When Ge2Mg3O12Si2Zn [P1, triclinic] is calculated with DFT (r2SCAN), the cell volume per atom is 11 Å3/atom.
We ran BEEF-vdW on Ga4MnNi5 [P4/mmm, tetragonal] and found that its cell volume per atom is 13 Å3/atom.
When CF4 [C2/c, monoclinic] is calculated with r²SCAN+rVV10+SOC, the cell volume per atom is 12 Å3/atom. Experiment gives it a volume of 13.28 Å³/atom (diffraction).
When As3FeLa2Rh4 [P-4m2, tetragonal] is calculated with DFT-PBEsol, the cell volume per atom is 18 Å3/atom.